Simulation summary

DFT-PBEsol gives a two-dimensional (2D) nanosheet of GaTe a calculated E_gap of 1.47 eV. In experiments on In0.5Ga0.5As (alloy, F-43m), the band gap is 0.72 eV (polycrystal, 300 K, direct, n = 5e16 to 2.5e18 cm-3, photoconductivity). hybrid DFT (HSE06) predicts that ordered In0.5Ga0.5As in P3m1, #156 has a calculated E_gap of 0.43 eV. DFT-PBEsol predicts that ordered TiSi0.625Ge0.375 in P2/m, #10 (+3% biaxial strain in the (001) plane) has a calculated E_gap of 0.00 eV. In experiments on unstrained CeO2 (Fm-3m), the band gap is 3.2 eV (bulk). PBE+D3 gives ceria (CeO2) in Fm-3m, #225 (+0.5% biaxial strain in the (001) plane) a calculated E_gap of 1.85 eV. PBE0@PBE predicts that HfGeSi2O8 in I-4m2, #119 (+1.6% biaxial strain in the (001) plane, other dimensions held) has a calculated E_gap of 3.31 eV. DFT (LDA) gives MnTi2O4 in Fd-3m a calculated E_gap of 0.00 eV. PBE0@PBE predicts that GeBi2Sb2Se7 in P3m1, #156 (+3% shear strain between [1-100] and [0001]) (remark: doubtful: the step to a band edge, which was taken from another method's bands, may not hold here) has a calculated E_gap of 0.73 eV. DFT-PBE predicts that Pd2GeSi in Pmn21 (+3% uniaxial strain along [010]) has a calculated E_gap of 0.00 eV. In the lab, Cu2CdSnSe4 (stannite, I-42m) at ambient pressure shows a band gap of 0.94 eV (300 K, direct, average or recommended value). LDA+U gives stannite Cu2CdSnSe4 (at 2 GPa) a calculated E_gap of 0.00 eV. DFT (LDA) predicts that SrGaSnH in P3m1 has a calculated E_gap of 0.44 eV. PBE0 predicts that Cs2PbSnBr6 in P4/mmm, #123 has a calculated E_gap of 2.46 eV. DFT (r2SCAN) predicts that TaNb3Se8 in P2/m (-0.75% uniaxial strain along [100]) has a calculated E_gap of 0.00 eV. LAK predicts that ordered Hf0.5Ti0.5C in R-3m, #166 has a calculated E_gap of 0.00 eV. PBE+D3(BJ) gives WMoS3Se in P3m1, #156 (-1.6% biaxial strain in the (0001) plane) a calculated E_gap of 0.59 eV. HSE06+D3(BJ) gives TiSiC2 in Cm, #8 (at 1.5 GPa) a calculated E_gap of 1.70 eV. HSE06@PBE gives SiZr2GeO8 in Pmm2, #25 (at 0.5 GPa) a calculated E_gap of 3.12 eV. DFT-PBE gives TiNbAlC in P-3m1, #164 a calculated E_gap of 0.00 eV. hybrid DFT (HSE06) gives SnBi2S2Te2 in I-4m2 a calculated E_gap of 0.00 eV. hybrid DFT (HSE06) gives Ga3Al2PAs4 in R3m, #160 a calculated E_gap of 1.73 eV. DFT-PBEsol gives PdNiGe2 in Pmc21, #26 a calculated E_gap of 0.00 eV. DFT-PBE predicts that Ba3Hf2ZrO9 in P-3m1 has a calculated E_gap of 3.44 eV. Measurements on GaAlO3 (alloy, R-3c) find a band gap of 6.45 eV (film, XPS energy-loss onset). GW (G0W0@PBE) gives GaAlO3 in R3c, #161 (+2.4% biaxial strain in the (0001) plane) a calculated E_gap of 5.54 eV. DFT (LDA) gives Na3Pb2 in C2/m, #12 (+4.5% shear strain between [001] and [010]) a calculated E_gap of 0.00 eV. DFT-PBE predicts that ordered Zr0.25Ti0.75S2 in C222, #21 has a calculated E_gap of 0.00 eV. DFT-PBE gives PtPd in I41/amd (+2.4% shear strain between [001] and [110]) a calculated E_gap of 0.00 eV. DFT-PBE gives Ge2Si in Pm a calculated E_gap of 0.33 eV. hybrid DFT (HSE06) predicts that Sr3Zr3In2C2 in P-4m2 has a calculated E_gap of 0.00 eV. When unstrained Ta3Sn (A15, Pm-3n) is measured, the band gap is 0 eV (a metal, no gap). DFT-PBE predicts that Ta3Sn in Pm-3n (+2.4% biaxial strain in the (001) plane) has a calculated E_gap of 0.00 eV. Experimentally, unstrained YAl2 (Fd-3m) has a band gap of 0 eV (a metal, no gap). PW91 predicts that YAl2 in Fd-3m, #227 (+1% biaxial strain in the (001) plane, other dimensions held) has a calculated E_gap of 0.00 eV. hybrid DFT (HSE06) predicts that Ti2N2ClBr in Pmm2, #25 (+1.5% biaxial strain in the (001) plane) has a calculated E_gap of 1.47 eV. optB88-vdW gives Pd3Co3Si2Ge in Pm (+2.25% shear strain between [001] and [010]) a calculated E_gap of 0.00 eV. DFT-PBE predicts that ScGeSbTe4 in Cmme, #67 (+1.6% biaxial strain in the (001) plane) has a calculated E_gap of 0.00 eV.